## fcc Pd
GGA-PBEsol results
second-order elastic constant C44: 77.40 GPa
Poisson's ratio from the Hill-averaged bulk and shear moduli: 0.383
polycrystalline longitudinal sound velocity: 4.785 km s⁻¹
v_t (polycrystal): 2.087 km s⁻¹
Debye temperature from elastic wave velocities: 287.2 K
measured: C44 71.6 GPa (fcc), Poisson's ratio 0.39 (fcc), longitudinal speed of sound 4540 m/s, or 4.54 km/s (fcc, 293 K), transverse speed of sound 1.932 km/s (polycrystal, 293 K), Debye temperature 274 K (low-temperature value)

## fluorite-type Al2Cu
GGA-PBEsol results
second-order elastic constant C44: 65.60 GPa
Poisson's ratio from the Hill-averaged bulk and shear moduli: 0.257
polycrystalline longitudinal sound velocity: 6.604 km s⁻¹
v_t (polycrystal): 3.775 km s⁻¹
Debye temperature from elastic wave velocities: 499.0 K
measured: Al2Cu (I4/mcm): Poisson's ratio 0.34, Debye temperature 402 K (single crystal, from elastic constants, pulse-echo-overlap elastic constants at 4.2 K)

## Ga3PAs2 in P3m1
GFN1-xTB (tight binding) results
second-order elastic constant C44: 28.47 GPa
Poisson's ratio from the Hill-averaged bulk and shear moduli: 0.278
Vickers hardness (empirical model): 4.770 GPa
polycrystalline longitudinal sound velocity: 4.729 km s⁻¹
v_t (polycrystal): 2.621 km s⁻¹
Debye temperature from elastic wave velocities: 303.6 K

## CrNiSb in P-62m
PET-OMat-S (machine-learned potential) results
second-order elastic constant C44: 27.64 GPa

## hexagonal La2O3 in P-3m1
PET-OMat-S (machine-learned potential) results
second-order elastic constant C44: 54.99 GPa
Poisson's ratio from the Hill-averaged bulk and shear moduli: 0.356
polycrystalline longitudinal sound velocity: 4.979 km s⁻¹
v_t (polycrystal): 2.355 km s⁻¹
Debye temperature from elastic wave velocities: 309.4 K
measured: Debye temperature 433 K

## CoPtPd in P3m1
PET-OMat-S (machine-learned potential) results
second-order elastic constant C44: 62.57 GPa
Poisson's ratio from the Hill-averaged bulk and shear moduli: 0.315
polycrystalline longitudinal sound velocity: 4.555 km s⁻¹
v_t (polycrystal): 2.366 km s⁻¹
Debye temperature from elastic wave velocities: 325.8 K

## δ-TiN
GGA-PBE results
second-order elastic constant C44: 165.1 GPa
Poisson's ratio from the Hill-averaged bulk and shear moduli: 0.225
polycrystalline longitudinal sound velocity: 9.905 km s⁻¹
v_t (polycrystal): 5.903 km s⁻¹
Debye temperature from elastic wave velocities: 915.1 K
measured: C44 163 GPa (cubic), Poisson's ratio 0.22 (ceramic), longitudinal speed of sound 9.4 km/s (Brillouin scattering), transverse speed of sound 5.72 km/s (Brillouin scattering), Debye temperature 650 K

## Mo3Cr3Pb2 in R32
PET-OMat-S (machine-learned potential) results
second-order elastic constant C44: 51.38 GPa
Poisson's ratio from the Hill-averaged bulk and shear moduli: 0.347
polycrystalline longitudinal sound velocity: 3.950 km s⁻¹
v_t (polycrystal): 1.910 km s⁻¹
Debye temperature from elastic wave velocities: 251.8 K

## TiTaNbCo9 in P4mm
PET-OMat-S (machine-learned potential) results
second-order elastic constant C44: 155.0 GPa
Poisson's ratio from the Hill-averaged bulk and shear moduli: 0.280
polycrystalline longitudinal sound velocity: 5.946 km s⁻¹
v_t (polycrystal): 3.288 km s⁻¹
Debye temperature from elastic wave velocities: 478.5 K

## LaYP2 in P4/mmm
PET-MAD-S 1.6 (machine-learned potential) results
second-order elastic constant C44: 41.10 GPa
Poisson's ratio from the Hill-averaged bulk and shear moduli: 0.218
polycrystalline longitudinal sound velocity: 5.617 km s⁻¹
v_t (polycrystal): 3.374 km s⁻¹
Debye temperature from elastic wave velocities: 377.9 K

## ScAlO3 in R3c
rigid-ion Morse (force field) results
second-order elastic constant C44: 95.56 GPa
Poisson's ratio from the Hill-averaged bulk and shear moduli: 0.285
polycrystalline longitudinal sound velocity: 9.432 km s⁻¹
v_t (polycrystal): 5.173 km s⁻¹
Debye temperature from elastic wave velocities: 795.9 K
measured: ScAlO3 (Pnma): longitudinal speed of sound 9.25 km/s (polycrystal, bulk density 4.15 g/cm3), transverse speed of sound 4.86 km/s (polycrystal, bulk density 4.15 g/cm3)

## Li2TaAsO6 in R-3
MACE-MPA-0 (machine-learned potential) results
second-order elastic constant C44: 127.1 GPa
Poisson's ratio from the Hill-averaged bulk and shear moduli: 0.224
polycrystalline longitudinal sound velocity: 7.032 km s⁻¹
v_t (polycrystal): 4.194 km s⁻¹
Debye temperature from elastic wave velocities: 641.5 K